| crystal | space group | method | result | measured |
|---|---|---|---|---|
| GeTa4O12 | I-4, #82 | PET-MAD | (∂P/∂T)_V at 300 K (MLIP) 0.91 MPa/K | - |
| ZrCu4Ag | F-43m | r2SCAN | mean atomic volume 13.9 A^3/atom | - |
| AgBa2TeO6 | I4/m, #87 | r2SCAN | mean atomic volume 14.8 A^3/atom | - |
| PdGeO3 | Pmma | r²SCAN+rVV10 | total magnetic moment per atom 0.00 μB/atom | - |
| Fe4CdCuO8 | Cm, #8 | r²SCAN+U | calculated density 5.56 g/cm³; decomposition energy ΔE_d (compound minus competing phases) 60 meV/atom | - |
| CaPt(CN)2 | Imma | r2SCAN | E_form -0.45 eV/atom | - |
| ordered Cd0.5Zn0.5Te | Pna21, #33 | r2SCAN | calculated bandgap energy 1.46 eV | - |
| CuP2O6 | C2/c, #15 | r2SCAN | calculated density 3.33 g/cm³; decomposition energy ΔE_d (compound minus competing phases) 17 meV/atom; atomization energy per atom 5.03 eV/atom | - |
| Ru3LaSi2 | Imma, #74 | r2SCAN | mean atomic volume 16.5 A^3/atom | Ru3LaSi2 (P63/m): volume 16.55 Å³/atom (diffraction) |
| Mg3CoNi2 | Fd-3m | r2SCAN | E_form -0.08 eV/atom | - |
| TiSiSe3 | P-1 | r²SCAN+rVV10 | E_form -0.90 eV/atom | - |
| CuCoHf2 | Fm-3m, #225 | PBE | shear modulus G 46 GPa; Young's modulus E 125 GPa | - |